trigonal AgTiTe2 in P3m1, No. 156 by DFT (r2SCAN) -> ΔE_f -0.48 eV per atom
trigonal Nd2O3 (neodymium sesquioxide) in P-3m1, No. 164, (01-11) surface plane by DFT (r2SCAN) -> ΔE_ads of undissociated CH4 at the r²SCAN level -0.18 eV
LiY2CuSe4 in R3m, (10-17) surface by DFT (r2SCAN) -> surface energy per unit area 0.47 J m⁻²
orthorhombic Sc2S3 (discandium trisulfide) in Fddd, No. 70, (010) surface plane by DFT (r2SCAN) -> surface energy per unit area 0.55 J m⁻²
hexagonal KB4CN3 in P-6m2, No. 187 by DFT (r2SCAN) -> density 1.87 g/cc, E_hull (compound itself excluded from the hull) 21 meV per atom, E_coh 6.29 eV per atom
trigonal RbNa2In(PO4)2 in P-3, No. 147 by hybrid DFT (HSE06) -> calculated min. direct gap 6.01 eV
orthorhombic Ca3Si4B12 in Cmmm, No. 65 by DFT (r2SCAN) -> modulus of elasticity in shear 71 GPa, E 176 GPa
monoclinic LaNbO4 (lanthanum orthoniobate) in P2/c, No. 13 by r2SCAN+rVV10 -> total magnetic moment per atom 0.00 Bohr magnetons per atom
hexagonal GaTe in P63/mmc by hybrid DFT (HSE06) -> calculated band gap E_g 1.35 eV; vs measured: GaTe (P63/mmc): smallest direct gap 1.45 eV (film, optical transmission)
hexagonal HgMo7Si14N28 in P-6, No. 174 by DFT (r2SCAN) -> density 3.95 g/cc
orthorhombic NaLaTi2O6 (sodium lanthanum titanate) in Pmc2_1, No. 26 by DD-RSH-CAM with spin-orbit coupling -> calculated DD-RSH-CAM E_g(min. direct) − E_g(fundamental) 0.05 eV
monoclinic Ag2HgSnTe2Se2 in C2, No. 5 by r2SCAN+rVV10 -> density 6.53 g/cc, E_hull (compound itself excluded from the hull) 39 meV per atom, E_coh 2.82 eV per atom
orthorhombic Nb11RuSi24 in C222, No. 21, Ru at infinite dilution by DFT (r2SCAN) -> dopant heat of solution ΔH_sol -0.80 eV, dissolution energy per dopant atom at saturation 0.90 eV, volume change per dopant atom -6.1 Å^3, binding energy of the impurity-vacancy pair 0.60 eV
antiperovskite Mn3ZnN in Pm-3m, No. 221, double counting: fixed, kelvin: 600 by r2SCAN+DMFT at 600 K with a fixed double counting, paramagnetic -> DMFT gap in the paramagnetic phase 0.0 eV, largest single-axis instantaneous local moment from dynamical mean-field theory 3.01 Bohr magnetons
orthorhombic Sc2Hf3 (100) surface in Cmcm, No. 63 by DFT (PBEsol) -> surface energy per unit area 1.22 J m⁻²
triclinic Mg3Zn8SnTe12 in P1, No. 1 by HSEsol -> total magnetic moment per atom 0.00 Bohr magnetons per atom
Sc3Mg12Si in P21/m by DFT (r2SCAN) -> modulus of elasticity in shear 23 GPa, E 58 GPa
orthorhombic Ta6PdTe in Cmcm, No. 63 by DFT (PBEsol) -> ΔE_f -0.12 eV per atom
wurtzite aluminium arsenide (10-10) surface in P6_3mc, No. 186, slab: large by the study of adsorption in HSE06+D4 (starting from r2SCAN's structures) -> CO adsorption energy (HSE06+D4) -0.62 eV
MgHfO3 in R3c, Sb on Hf's site by the study of a defect in HSE06 (with r2SCAN's lattice and size correction) -> E_C − E_D for Sb (HSE06) 2.70 eV, HSE06 defect acceptor level above the VBM 4.27 eV, distance of the deepest charge transition level from the closer band edge, calculated with HSE06 2.70 eV
cubic Mg7SnTe8 in F-43m, No. 216 by DFT (r2SCAN) -> total magnetic moment per atom 0.00 Bohr magnetons per atom
orthorhombic ZrGeSi (130) surface in Cmcm, No. 63 by DFT (PBEsol) -> work function Φ 4.18 eV
orthorhombic Rb2MgO2 (010) surface in Ibam, No. 72 by r2SCAN+rVV10 -> ionization potential 2.21 eV
monoclinic RbSc13Ti6S32 in P2/m, No. 10 by r2SCAN+rVV10 -> Wulff-shape surface energy Σγ_hkl A_hkl/ΣA_hkl 0.24 J m⁻², area fraction of the dominant facet family in the Wulff shape 76 %, equilibrium morphology flatness 5.77, degree of elongation of the equilibrium particle shape 1.02, equilibrium crystal shape (ECS) sphericity Ψ 0.57, formation energy at a particle size of 5 nm -1.846 eV per atom
ZnInAsSe in R3m by G₀W₀@r2SCAN -> calculated G0W0 band gap 1.15 eV
KNaTa2O6 in Fm-3m by the study of doping limits (r2SCAN, against HSE06's band edges) -> p-type doping limit relative to the valence band maximum 1.04 eV, n-type pinning energy below the CBM -0.86 eV
cubic AcMgNi4 in F-43m, No. 216 by DFT (r2SCAN) -> ΔE_f -0.12 eV per atom
delafossite copper(I) chromite by r2SCAN+U -> calculated band gap E_g 2.03 eV; vs measured: band gap 3.2 eV
hexagonal ScHfVMo3C6 in P-6c2, No. 188 by DFT (r2SCAN) -> total magnetic moment per atom 0.00 Bohr magnetons per atom
La6As2Te3Se in C2/m by r2SCAN+rVV10 -> calculated band gap E_g 0.00 eV
tetragonal Pb2HfO6 (103) surface in P4_2/mnm, No. 136 by DFT (r2SCAN) -> surface energy per unit area 1.27 J m⁻²
tetragonal TaW6Ir (001) surface in P4/nmm, No. 129, slab: large by DFT (r2SCAN) -> adsorption energy of H2O calculated with the r²SCAN functional -0.69 eV, adsorption energy of NH3 calculated with the r²SCAN functional -1.24 eV, r2SCAN adsorption energy difference (H2O minus NH3) 0.55 eV